Computed values

Compound  Space group  Case  Theory  Remark  Result  lab value
LiBaAlAs2  I-4m2  -  r²SCAN  -  magnetic moment per atom 0.0 μB per atom  -
Cu3VO4  I-42m  -  HSE06  -  calculated energy gap 1.8 eV  optical gap 1.17 eV (roughly, at an unstated temperature, by diffuse reflectance, on a powder)
P4S13  P1  -  r²SCAN+D4  -  min. optical phonon freq. (Γ point) 36 1/cm; maximum phonon frequency ω_max at the Gamma point (no NAC) 716 1/cm  -
Tb3Hf2B10 (terbium hafnium boride)  P6/mmm  -  PBE  4f moments left out  magnetic moment per atom 0.0 μB per atom  -
BaMg2O3  Immm  -  r²SCAN  -  mass density 4.90 g/cm^3; formation energy with respect to competing phases 46 meV/atom; cohesive energy of the solid 5.19 eV atom⁻¹  -
Tl4BaTe3 (thallium barium telluride)  I4/mcm  -  r²SCAN  -  optical dielectric constant calculated with r2SCAN 13.87  -
PbMgC2O6  R-3  -  r²SCAN  -  average volume per atom 12 Å³/atom  -
KMnCrTe2 (potassium manganese chromium telluride)  P42/mmc  transition: Néel  PBE+U linear response, Monte Carlo  -  Néel temperature from linear-response theory 391 K  -